First-principles data

With DFT (PBEsol), we obtain for HgZnSSe (P63mc, hexagonal) (remark: doubtful: the gap is so narrow that the bands may be inverted) a hole mass (harmonic mean over directions) of 0.090 m_e.
With DFT (PBEsol), we obtain for Sr2UP2O10 (C2/m, monoclinic) a hole mass (harmonic mean over directions) of 2.901 m_e.
With DFT (PBEsol), we obtain for AlGaS3 (aluminum gallium sulfide) (Pmm2, orthorhombic) a hole mass (harmonic mean over directions) of 0.956 m_e.
Calculations on Ba2Cu2ZnO2S2 (I4/mmm, tetragonal) with HLE17 yield a hole mass (harmonic mean over directions) of 1.016 m_e.
With r2SCAN meta-GGA, we obtain for anti-K2NiF4-type K4OBr2 (+3% uniaxial strain along [110], other dimensions held) (remark: doubtful) a hole mass (harmonic mean over directions) of 1.685 m_e.
Calculations on C26H10N4O4 (P-1, triclinic) with rVV10 (remark: doubtful) yield a hole mass (harmonic mean over directions) of 0.964 m_e.
With vdW-DF-C09, we obtain for LiNbIrTl (F-43m) (on the lattice of LiNbIrAl) a hole mass (harmonic mean over directions) of 0.235 m_e, a shear modulus (Hill average) of 81.62 GPa, a Young's modulus (Hill average) of 222.9 GPa, an elastic constant C11 of 335.5 GPa and an elastic constant C12 of 247.1 GPa.
With DFT (PBEsol), we obtain for a 2D sheet of HfSn2S6 (hafnium tin sulfide) (+1.2% biaxial strain in its plane) a hole mass (harmonic mean over directions) of 0.371 m_e, an energy relative to the unstrained cell of 2.895 meV/atom and a mean in-plane stress, positive in tension of 1.012 N/m.
Calculations on MoS2 (molybdenum sulfide) (P-6m2, hexagonal) (at 2 GPa) with GFN1-xTB (tight binding) (remark: doubtful: it relaxed to a cell whose proportions differ from the given one's by over 8%) yield a hole mass (harmonic mean over directions) of 1.173 m_e. As measured, MoS2 (2H, P63/mmc) at ambient pressure has a hole mass of 0.8 m_e (in the basal plane, 20 K, ARPES).
With HSE06 hybrid DFT, we obtain for Hf4N2O5 (I4cm, tetragonal) a hole mass (harmonic mean over directions) of 1.625 m_e.
With OFR2, we obtain for C6H2Br2N2O (P212121, orthorhombic) (at 1 GPa) (remark: doubtful) a hole mass (harmonic mean over directions) of 5.749 m_e.
Calculations on Mg3Nb2O8 (magnesium niobium oxide) (C2/m, monoclinic) with DFT (PBEsol) (remark: doubtful) yield a hole mass (harmonic mean over directions) of 2.888 m_e.
With SCAN, we obtain for Ca2SnTe3 (calcium tin telluride) (P-3m1, trigonal) a hole mass (harmonic mean over directions) of 0.331 m_e.
With DFT (PBEsol), we obtain for BaAgPS4 (I-4, tetragonal) (remark: doubtful: it relaxed to a cell whose proportions differ from the given one's by over 8%) a hole mass (harmonic mean over directions) of 1.990 m_e and a median energy of the optical transitions of 5.505 eV.
Calculations on Li2CsICl2 (I-42m) with AM05 (remark: doubtful) yield a hole mass (harmonic mean over directions) of 4.085 m_e.
With rVV10, we obtain for C26H8Br2F14N2O4 (P-1) (at 1 GPa) (remark: doubtful) a hole mass (harmonic mean over directions) of 4.709 m_e.
Calculations on SbVO4 (Cmc21, orthorhombic) with r2SCAN meta-GGA (remark: doubtful) yield a hole mass (harmonic mean over directions) of 2.522 m_e.
Calculations on K3In2Br5 (potassium indium bromide) (I4/mmm, tetragonal) (-3.6% biaxial strain in the (100) plane, other dimensions held) with r2SCAN meta-GGA yield a hole mass (harmonic mean over directions) of 0.397 m_e, an energy relative to the unstrained cell of 13.43 meV/atom and a mean in-plane stress, positive in tension of -1.744 GPa.
Calculations on Ti3Si4C7 (R3m, rhombohedral) with DFT (PBEsol) yield a hole mass (harmonic mean over directions) of 0.782 m_e.
Calculations on Be2Zn5S7 (beryllium zinc sulfide) (R3m, rhombohedral) (+2% biaxial strain in the (0001) plane) with DFT (PBEsol) yield a hole mass (harmonic mean over directions) of 0.526 m_e, an energy relative to the unstrained cell of 6.734 meV/atom and a mean in-plane stress, positive in tension of 3.110 GPa.
Calculations on C3IN (P21/m, monoclinic) (at 3 GPa) with rev-vdW-DF2 (remark: doubtful) yield a hole mass (harmonic mean over directions) of 2.196 m_e.
With DFT (PBEsol), we obtain for As2SeO6 (Ccce) a hole mass (harmonic mean over directions) of 0.885 m_e and a median energy of the optical transitions of 5.198 eV.
With OFR2, we obtain for HfTi2Pt4Sb4 (hafnium titanium platinum antimonide) (Aem2, orthorhombic) (remark: doubtful) a hole mass (harmonic mean over directions) of 0.505 m_e.
Calculations on Be2Si2PAs3 (C2, monoclinic) with TPSS yield a hole mass (harmonic mean over directions) of 0.269 m_e and a median energy of the optical transitions of 4.605 eV.